Calculations on CaSn(CO3)2 [No. 148] with hybrid DFT (HSE06) yield an ion-clamped dielectric constant of 3.20, a minimum optical phonon frequency at q = 0 of -24 cm-1 and a max. Gamma-point phonon frequency (incl. LO/TO splitting) of 1566 cm-1.

With DFT (r2SCAN), we obtain for silver aluminum oxide (Ag6Al7O12) [No. 12] an atomic volume of 11 Å³ per atom.

Calculations on Ni3PdZn4 [I4/mmm] with DFT (r2SCAN) yield a net spin moment of 0.0 Bohr magnetons per atom.

With r²SCAN+rVV10, we obtain for an ordered Mg0.5Cd0.5S(11-20) slab [No. 160] an IP of 6.4 eV.

With r²SCAN+U, we obtain for NiTiSi2O7 [No. 1] a ρ of 3.85 g/cm3 and an energy relative to competing phases of 34 meV/atom.

Calculations on a Na2LiTaNb2O6(11-20) slab [No. 160] with DFT (r2SCAN) yield a surface energy of 2.1 J/m2.

With hybrid DFT (HSE06), we obtain for indium sulfide (In4S3) [No. 12] a calculated E_gap of 1.1 eV.

With DFT (PBEsol), we obtain for a (221)-oriented surface of lithium magnesium nitride (LiMg6N4) [No. 215] (remark: perhaps lowered by a distortion) a surface energy of 0.1 J/m2.

Calculations on Y2Sc2Te3Se2S2 [No. 2] (temperature: 300) with DFT (r2SCAN) yield a lattice contribution to the c-axis thermal conductivity at room temperature from Boltzmann transport theory at the r2SCAN level of 1.12 W/m·K.

With r²SCAN+U, we obtain for Mg5V6O10F2 [No. 123] an atomic volume of 10 Å³ per atom.

Calculations on silver bismuth telluride (AgBi4Te2) [No. 164] with r²SCAN+rVV10 yield a net spin moment of 0.0 Bohr magnetons per atom.

Calculations on CdS [F-43m] (temperature: 300, grain: 50) with Boltzmann equation in PET-MAD, on a structure that the potential relaxed and DFT didn't yield a relative coherence contribution to the lattice thermal conductivity at room temperature (BTE, machine-learned potential) of 1.29 %, a four-phonon scattering rate normalized to the total rate for heat-carrying phonons at room temperature (BTE with MLP force constants) of 41.5 %, a Λ_50 at room temperature (phonon BTE, MLIP) of 177.5 nm, a phonon thermal conductivity along a at room temperature from the BTE with MLIP force constants of 14.20 W/m·K, a lattice thermal conductivity along the b axis at room temperature from the Boltzmann transport equation with a machine-learning potential of 14.20 W/m·K and a c-axis κ_lat at room temperature from Boltzmann transport with a machine-learned force field of 14.20 W/m·K. In experiments on CdS (greenockite, P63mc), the thermal conductivity is 14 W/(m K) (in the basal plane) and the thermal conductivity is 16 W/(m K) (along c).

Calculations on MgSb(AsF3)(BF4)2F3 [No. 146] with rev-vdW-DF2 yield a ρ of 3.28 g/cm3 and an energy relative to competing phases of 43 meV/atom.

With G0W0 with spin-orbit coupling, we obtain for In3AsS3 [No. 8] a calculated E_gap of 1.5 eV.

With DFT (r2SCAN), we obtain for a PtGaIrSiS2(001) slab [No. 4] a surface energy of 1.0 J/m2.

Calculations on a LaDyTi2O5S2(010) slab [No. 65] with DFT (r2SCAN) yield a surface energy of 0.3 J/m2.

Calculations on antimony pentaselenide [No. 40] with r²SCAN+rVV10 yield a net spin moment of 0.0 Bohr magnetons per atom.

Calculations on CsAlSeS [No. 9] with DFT (r2SCAN) yield an atomic volume of 33 Å³ per atom.

Calculations on perovskite sodium magnesium hydride with DFT (r2SCAN) yield an E_form of -0.3 eV per atom. As measured, NaMgH3 (Pnma) has a formation enthalpy of -145 kJ/mol (from hydrogen's equilibrium pressures).

Calculations on calcium peroxide [No. 58] with DFT (r2SCAN) yield an atomic volume of 12 Å³ per atom.

Calculations on the Zr-Mo compound Zr4Mo [No. 87] with r²SCAN, from the optical spectrum yield a conduction-electron plasma energy of 4.21 eV.

Calculations on NaGdMnTiO6 [No. 7] with DFT (r2SCAN) yield an atomic volume of 11 Å³ per atom.

Calculations on a Ni2Cr2Ge2O9(01-12) slab [No. 165] with DFT (r2SCAN) yield a surface energy of 1.5 J/m2.

With DFT (r2SCAN), we obtain for the Li-Pd-Ga compound Li2PdGa [No. 216] an intrinsic resistivity at 300 K of 9 uOhm cm.

With DFT (r2SCAN), we obtain for Sc3SiTe2 [No. 12] a shear modulus of 45 GPa and a Young's modulus E of 111 GPa.

Calculations on barium strontium gold antimonide (BaSrAuSb) [No. 129] (carriers: holes) with PBEsol, with HSE06's band energies (remark: not converged) yield a hole mobility parallel to the c axis of a uniaxial crystal of 74 cm2/V·s.

Calculations on palladium titanium oxide (Pd2TiO6) [No. 12] with DFT (r2SCAN) yield a calculated E_gap of 0.6 eV.

Calculations on CuCr2P2N5 [Cmc21] with r²SCAN+rVV10 yield an E_form of -0.4 eV per atom.

Calculations on ordered Hf0.5Zr0.5Cl4 [No. 9] with r²SCAN+rVV10 yield an E_form of -2.1 eV per atom.

With r²SCAN+rVV10, we obtain for Cu6HfTaTe7I [No. 160] a hydrogenic acceptor binding energy of 83.1 meV, an a_B* of a hydrogen-like acceptor of 10.1 Å and an ε_static (point-charge screening) of 8.6.

Calculations on lanthanum copper bismuth antimonide (La3Cu3BiSb3) [No. 161] (temperature: 300) with DFT (r2SCAN) yield a κ_L along the highest-κ direction at room temperature (r2SCAN, BTE) of 2.43 W/m·K, an isotopically pure average lattice thermal conductivity at room temperature (r2SCAN, BTE) of 2.24 W/m·K, a τ_4ph⁻¹/τ_tot⁻¹ for heat-carrying modes (r2SCAN-BTE, T = 300 K) of 5.8 %, a r2SCAN BTE mean free path Λ_50 at 50% thermal conductivity accumulation at room temperature of 28.5 nm, an aa component of the lattice thermal conductivity tensor at room temperature (BTE with r2SCAN force constants) of 2.13 W/m·K and a b-axis κ_l at room temperature obtained by solving the BTE with the r²SCAN functional of 2.13 W/m·K.

Calculations on barium scandium ruthenium oxide (Ba3ScRuO6) [No. 167] with DFT (r2SCAN) yield a ρ of 6.38 g/cm3, an energy relative to competing phases of 28 meV/atom and a cohesive energy per atom of 5.79 eV per atom.